{"formula": "ordered In0.5Ga0.5S (1 0 0)", "sg": "Pmn21", "case": "3.8 Å thick", "xc": "PBEsol", "calculated band gap [eV]": 1.13}
{"formula": "TeSe", "sg": "P2", "experiment": "Se0.5Te0.5 (alloy, P3121): optical gap = 0.75 eV (approximate, nominal composition, optical absorption)", "xc": "HSE06+D3(BJ)", "calculated band gap [eV]": 0.69}
{"formula": "chalcopyrite AlAgS2", "experiment": "band gap = 3.13 eV (chalcopyrite)", "xc": "HSE06", "calculated band gap [eV]": 3.13}
{"formula": "monoclinic ZrO2", "sg": "P21/c", "case": "(010) surface, 5.2 Å film", "experiment": "bulk ZrO2 (P21/c): band gap = 5.3 eV", "xc": "PBE", "calculated band gap [eV]": 2.49}
{"formula": "InCu2ScO4 (0 1 0)", "sg": "C2/m", "case": "4.8 Å thick", "xc": "HSE06", "calculated band gap [eV]": 1.81}
{"formula": "Cu2Sb2Se5", "sg": "P-3m1", "case": "sheet, 2 layers", "xc": "PBE+D3(BJ)", "calculated band gap [eV]": 0.00}
{"formula": "Ga4Al2AsP5", "sg": "P1", "xc": "r2SCAN", "calculated band gap [eV]": 1.83}
{"formula": "ZnMg5O6 (0 1 0)", "sg": "Cmmm", "case": "12.7 Å thick", "xc": "LDA", "calculated band gap [eV]": 2.46}